When B2 Co2 Mg1 (space group I4/mmm) is calculated with r²SCAN, the e-ph resistivity at 300 K (I ∥ ab) is 8.847 micro-ohm cm, the phonon contribution to the c-axis resistivity at 300 K is 22.54 micro-ohm cm, the electron-phonon coupling strength λ is 0.153 and the electronic MFP λe (T = 300 K) is 21.51 nm.

We ran r²SCAN on Y5Zn (space group P4/mmm) and found that its e-ph resistivity at 300 K (I ∥ ab) is 84.91 micro-ohm cm, its phonon contribution to the c-axis resistivity at 300 K is 160.8 micro-ohm cm, its electron-phonon coupling strength λ is 0.622 and its electronic MFP λe (T = 300 K) is 1.994 nm.

When As1 Nb1 (space group P6̄m2) is calculated with r²SCAN (remark: doubtful), the e-ph resistivity at 300 K (I ∥ ab) is 39.52 micro-ohm cm, the phonon contribution to the c-axis resistivity at 300 K is 14.82 micro-ohm cm, the electron-phonon coupling strength λ is 0.080 and the electronic MFP λe (T = 300 K) is 21.62 nm. Experimentally, As1 Nb1 (I41md) has a resistivity of 281 μΩ cm (polycrystal, 300 K, four-probe) and a resistivity of 35 μΩ cm (single crystal, 300 K, electrical transport).

We ran r²SCAN on Au1 C1 Nb2 (space group R3m) and found that its e-ph resistivity at 300 K (I ∥ ab) is 36.31 micro-ohm cm, its phonon contribution to the c-axis resistivity at 300 K is 45.35 micro-ohm cm, its electron-phonon coupling strength λ is 0.844 and its electronic MFP λe (T = 300 K) is 2.738 nm.

When RuNiAgAl2 (space group I4mm) (+1.5% biaxial strain in the (001) plane) is calculated with r²SCAN, the e-ph resistivity at 300 K (I ∥ ab) is 10.22 micro-ohm cm, the phonon contribution to the c-axis resistivity at 300 K is 13.65 micro-ohm cm, the electron-phonon coupling strength λ is 0.215 and the electronic MFP λe (T = 300 K) is 12.51 nm.

We ran r²SCAN on Ca1 Ge1 Rh1 Si2 (space group I4mm) and found that its e-ph resistivity at 300 K (I ∥ ab) is 44.55 micro-ohm cm, its phonon contribution to the c-axis resistivity at 300 K is 38.99 micro-ohm cm, its electron-phonon coupling strength λ is 0.738 and its electronic MFP λe (T = 300 K) is 4.442 nm.

When Sr2 Y1 (space group R3̄m) (keeping the Sr₂Ca lattice) is calculated with r²SCAN, the e-ph resistivity at 300 K (I ∥ ab) is 186.8 micro-ohm cm, the phonon contribution to the c-axis resistivity at 300 K is 130.2 micro-ohm cm, the electron-phonon coupling strength λ is 0.835 and the electronic MFP λe (T = 300 K) is 1.700 nm.

When Ge1 N1 Ni1 Sr1 (space group P4/nmm) is calculated with r²SCAN, the e-ph resistivity at 300 K (I ∥ ab) is 34.42 micro-ohm cm, the phonon contribution to the c-axis resistivity at 300 K is 84.29 micro-ohm cm, the electron-phonon coupling strength λ is 0.337 and the electronic MFP λe (T = 300 K) is 6.840 nm.

We ran GGA-PBEsol on Pt1 Rh3 (space group P4/mmm) (keeping the PtAu₃ lattice) and found that its e-ph resistivity at 300 K (I ∥ ab) is 16.65 micro-ohm cm, its phonon contribution to the c-axis resistivity at 300 K is 20.49 micro-ohm cm, its electron-phonon coupling strength λ is 0.667 and its electronic MFP λe (T = 300 K) is 2.963 nm.

We ran r²SCAN on Ir (ε_[111] = -0.75%, uniaxial) and found that its e-ph resistivity at 300 K (I ∥ ab) is 4.563 micro-ohm cm, its phonon contribution to the c-axis resistivity at 300 K is 4.580 micro-ohm cm, its electron-phonon coupling strength λ is 0.421 and its electronic MFP λe (T = 300 K) is 8.757 nm. When unstrained Ir (Fm-3m) is measured, the resistivity is 5.3 μΩ cm (293 K) and the electron–phonon coupling constant is 0.34 (by McMillan's formula). When unstrained Ir (cubic, Fm-3m) is measured, the resistivity is 4.7 μΩ cm (273 K).

We ran GGA-PBEsol on Ag2 La1 Si2 (space group I4/mmm) and found that its e-ph resistivity at 300 K (I ∥ ab) is 13.22 micro-ohm cm, its phonon contribution to the c-axis resistivity at 300 K is 13.13 micro-ohm cm, its electron-phonon coupling strength λ is 0.225 and its electronic MFP λe (T = 300 K) is 15.35 nm.

We ran r²SCAN on Al2 C4 Mo3 V3 (space group P3m1) and found that its e-ph resistivity at 300 K (I ∥ ab) is 51.01 micro-ohm cm, its phonon contribution to the c-axis resistivity at 300 K is 423.7 micro-ohm cm, its electron-phonon coupling strength λ is 0.799 and its electronic MFP λe (T = 300 K) is 2.106 nm.

When Rh2 Sb1 (space group P6₃/mmc) is calculated with GGA-PBEsol, the e-ph resistivity at 300 K (I ∥ ab) is 29.71 micro-ohm cm, the phonon contribution to the c-axis resistivity at 300 K is 44.20 micro-ohm cm, the electron-phonon coupling strength λ is 0.516 and the electronic MFP λe (T = 300 K) is 3.525 nm.

When Au5Ag (space group P-62m) is calculated with r²SCAN, the e-ph resistivity at 300 K (I ∥ ab) is 3.657 micro-ohm cm, the phonon contribution to the c-axis resistivity at 300 K is 4.129 micro-ohm cm, the electron-phonon coupling strength λ is 0.227 and the electronic MFP λe (T = 300 K) is 25.52 nm.

When Hf1 N3 Nb1 Zr1 (space group P6̄m2) is calculated with r²SCAN, the e-ph resistivity at 300 K (I ∥ ab) is 103.1 micro-ohm cm, the phonon contribution to the c-axis resistivity at 300 K is 32.78 micro-ohm cm, the electron-phonon coupling strength λ is 0.724 and the electronic MFP λe (T = 300 K) is 2.856 nm.

When Al3 Co1 La3 Si2 (space group P6̄2m) is calculated with r²SCAN, the e-ph resistivity at 300 K (I ∥ ab) is 77.41 micro-ohm cm, the phonon contribution to the c-axis resistivity at 300 K is 50.89 micro-ohm cm, the electron-phonon coupling strength λ is 0.308 and the electronic MFP λe (T = 300 K) is 5.493 nm.

We ran r²SCAN on Mg1 Pt2 Sn1 Sr1 (space group I4̄m2) and found that its e-ph resistivity at 300 K (I ∥ ab) is 13.09 micro-ohm cm, its phonon contribution to the c-axis resistivity at 300 K is 17.84 micro-ohm cm, its electron-phonon coupling strength λ is 0.344 and its electronic MFP λe (T = 300 K) is 10.12 nm.

When CaMgSi2Al (space group I-4m2) (on the lattice of CaMgGa2Al) is calculated with GGA-PBEsol, the e-ph resistivity at 300 K (I ∥ ab) is 42.75 micro-ohm cm, the phonon contribution to the c-axis resistivity at 300 K is 14.47 micro-ohm cm, the electron-phonon coupling strength λ is 0.559 and the electronic MFP λe (T = 300 K) is 6.161 nm.

We ran GGA-PBEsol on Mg3Ir2RhSn3 (space group P-62m) (on the lattice of Mg3Ir2RhGa3) and found that its e-ph resistivity at 300 K (I ∥ ab) is 10.40 micro-ohm cm, its phonon contribution to the c-axis resistivity at 300 K is 23.34 micro-ohm cm, its electron-phonon coupling strength λ is 0.253 and its electronic MFP λe (T = 300 K) is 14.82 nm.

When Mo3 N6 Nb1 Ti2 (space group R3) is calculated with r²SCAN (remark: doubtful: differences from other cells or methods may come from unequal k-meshes, smearings or other settings), the e-ph resistivity at 300 K (I ∥ ab) is 36.06 micro-ohm cm, the phonon contribution to the c-axis resistivity at 300 K is 114.4 micro-ohm cm, the electron-phonon coupling strength λ is 0.669 and the electronic MFP λe (T = 300 K) is 3.260 nm.

When Ir2 Ti1 Zn1 (space group P4/mmm) is calculated with r²SCAN, the e-ph resistivity at 300 K (I ∥ ab) is 13.24 micro-ohm cm, the phonon contribution to the c-axis resistivity at 300 K is 6.994 micro-ohm cm, the electron-phonon coupling strength λ is 0.079 and the electronic MFP λe (T = 300 K) is 42.35 nm.

When Ge2 Ni3 Ru3 Si1 (space group P6̄2m) is calculated with r²SCAN (remark: doubtful), the e-ph resistivity at 300 K (I ∥ ab) is 92.94 micro-ohm cm, the phonon contribution to the c-axis resistivity at 300 K is 77.69 micro-ohm cm, the electron-phonon coupling strength λ is 0.274 and the electronic MFP λe (T = 300 K) is 3.264 nm.

When Hf1 Mg1 (space group P4/nmm) is calculated with GGA-PBEsol, the e-ph resistivity at 300 K (I ∥ ab) is 15.35 micro-ohm cm, the phonon contribution to the c-axis resistivity at 300 K is 31.40 micro-ohm cm, the electron-phonon coupling strength λ is 0.278 and the electronic MFP λe (T = 300 K) is 13.34 nm.

When Al1 In2 P3 (space group P3̄m1) (-3% isotropic strain within the (0001) plane) is calculated with r²SCAN, the e-ph resistivity at 300 K (I ∥ ab) is 44.20 micro-ohm cm, the phonon contribution to the c-axis resistivity at 300 K is 57.08 micro-ohm cm, the electron-phonon coupling strength λ is 1.006 and the electronic MFP λe (T = 300 K) is 3.104 nm.

We ran r²SCAN on Ga1 La1 Pd2 (space group P6₃/mmc) (keeping the ScPd₂Ga lattice) and found that its e-ph resistivity at 300 K (I ∥ ab) is 12.95 micro-ohm cm, its phonon contribution to the c-axis resistivity at 300 K is 32.51 micro-ohm cm, its electron-phonon coupling strength λ is 0.372 and its electronic MFP λe (T = 300 K) is 8.075 nm.

When Ba2Cu3 (space group R-3m) is calculated with GGA-PBEsol (remark: doubtful), the e-ph resistivity at 300 K (I ∥ ab) is 32.26 micro-ohm cm.

We ran r²SCAN on HfNb3CN3 (space group P3m1) and found that its e-ph resistivity at 300 K (I ∥ ab) is 56.99 micro-ohm cm, its phonon contribution to the c-axis resistivity at 300 K is 43.05 micro-ohm cm, its electron-phonon coupling strength λ is 0.709 and its electronic MFP λe (T = 300 K) is 3.271 nm.

When Ba1 Ca1 Sb1 (space group P4/nmm) is calculated with GGA-PBEsol (remark: doubtful), the e-ph resistivity at 300 K (I ∥ ab) is 425.7 micro-ohm cm, the phonon contribution to the c-axis resistivity at 300 K is 126.1 micro-ohm cm, the electron-phonon coupling strength λ is 3.618 and the electronic MFP λe (T = 300 K) is 1.354 nm.

When Ba2MgAu (space group P3m1) is calculated with r²SCAN, the e-ph resistivity at 300 K (I ∥ ab) is 89.85 micro-ohm cm, the phonon contribution to the c-axis resistivity at 300 K is 81.96 micro-ohm cm, the electron-phonon coupling strength λ is 0.494 and the electronic MFP λe (T = 300 K) is 2.956 nm.

We ran r²SCAN on Pt6 Ti1 Zn1 (space group P4/mmm) and found that its e-ph resistivity at 300 K (I ∥ ab) is 19.00 micro-ohm cm, its phonon contribution to the c-axis resistivity at 300 K is 21.50 micro-ohm cm, its electron-phonon coupling strength λ is 0.341 and its electronic MFP λe (T = 300 K) is 6.638 nm.

When B2 C2 La1 (space group P4/mbm) is calculated with r²SCAN, the e-ph resistivity at 300 K (I ∥ ab) is 11.88 micro-ohm cm, the phonon contribution to the c-axis resistivity at 300 K is 25.34 micro-ohm cm, the electron-phonon coupling strength λ is 0.341 and the electronic MFP λe (T = 300 K) is 12.79 nm.

We ran GGA-PBEsol on Au3 Cu1 (space group P4/mmm) and found that its e-ph resistivity at 300 K (I ∥ ab) is 2.841 micro-ohm cm, its phonon contribution to the c-axis resistivity at 300 K is 3.118 micro-ohm cm, its electron-phonon coupling strength λ is 0.186 and its electronic MFP λe (T = 300 K) is 30.51 nm. Experimentally, Au3 Cu1 (Fm-3m) has a resistivity of 2.3 μΩ cm (298 K, disordered, phonon part only). Experimentally, Au3 Cu1 (disordered fcc (A1), Fm-3m) has a resistivity of 2.3 μΩ cm (298 K, phonon part only, residual resistivity subtracted).